Calculations on aluminum selenide (Al₂Se₃) in Cc, #9 with HSE06@PBE yield a calculated largest spacing between adjacent energy levels near the Fermi level of 2.865 eV and a calculated HOMO-LUMO energy gap ΔEHL of 2.865 eV. Measurements on it find a band gap of 3.1 eV.
Calculations on SnPt₂S₃Se₃ in Cm, #8 with MACE-MPA-0+D3(BJ) (machine-learned potential) yield a G_VRH of 23.19 GPa, a Young's modulus E in the Hill approximation of 60.48 GPa and a Poisson's ratio (Voigt–Reuss–Hill average) of 0.304.
With MACE-MPA-0 (machine-learned potential), we obtain for neutral tellurium on the selenium site in a sheet of Ga₄TeSeS₂ (32-atom cell, chemical potentials of the pure elements) a ΔEf of 0.63 eV.
With PBE0@PBE, we obtain for a free-standing 2D crystal of MoSTe in Cm, #8 (1L nanosheet) a calculated band gap Eg of 2.51 eV.
Calculations on silver-site lithium in AgSe in F4̄3m, #216 (substituted fraction x = 1/16) with PBE yield a length of lattice vector a of 5.953 Å, an average distance from the dopant site to its 4 nearest neighbors of 2.579 Å and a lattice volume change on a per-atom basis of -0.545 %.
With PBEsol, we obtain for CoCu₅ in P2/m, #10 a calculated band gap Eg of 0.00 eV.
Calculations on a (110)-oriented BeFeNi₂ surface in P4/mmm, #123 (thickness t = 7.2 Å) with PBEsol yield a net magnetization of 0.80 μB per atom.
With LDA, we obtain for NbV₃O₈ in C222, #21 a density of states N(E) averaged over approximately EF ± 0.4 eV of 0.626 states/eV per atom, a spin polarisation near the Fermi level of 81.17 % and a highest spin moment of any atom of 1.217 μ_B.
Calculations on a (001)-oriented rock salt lead telluride surface in Fm3̄m, #225 (thickness t = 16.1 Å) with SCAN (remark: doubtful: it includes the strain energy of another functional's geometry) yield a specific surface energy of 0.22 J/m².
Calculations on a free-standing 2D crystal of 2H-tungsten ditelluride (2-layer stack) with PBE yield a conduction band minimum below the vacuum level of 3.63 eV.
With PBEsol, we obtain for Si substituting for As (site 1 of 2) in Ga4As3Bi in Pmm2 (8.33% Si) a length of lattice vector a of 4.050 Å, a b-axis length of 8.246 Å, a cell parameter along the c axis of 5.886 Å, an average distance from the dopant site to its 4 nearest neighbors of 2.397 Å and a lattice volume change on a per-atom basis of -0.523 %.
With PBEsol, we obtain for silicon-site gallium (next to 1 Mo, 5 Pt and 2 Si) in MoPt₂Si₃ in Pmc2₁, #26 (substituted fraction x = 1/12) a density of states N(E) averaged over approximately EF ± 0.4 eV of 0.201 states/eV per atom.
Calculations on InGaSeTe in Cm with PBE+D3(BJ) yield a lowest zone-centre optic mode frequency (negative when imaginary) of 36.53 cm^-1.
With MACE-MPA-0+D3(BJ) (machine-learned potential), we obtain for CdZnSiO₄ in I2₁2₁2₁, #24 an E_form of -2.08 eV atom⁻¹.
Calculations on a free-standing 2D crystal of MnFeSSe in Pmm2, #25 (1L nanosheet) with rVV10 (remark: doubtful) yield a ⟨dNN⟩ of 2.264 Å, a vertical distance between the top and bottom atoms of 2.860 Å, a length of lattice vector a of 3.593 Å and a b-axis length of 3.611 Å.
With vdW-DF-cx, we obtain for K₂Bi₃Pb in R3̄m, #166 a calculated band gap Eg of 0.00 eV.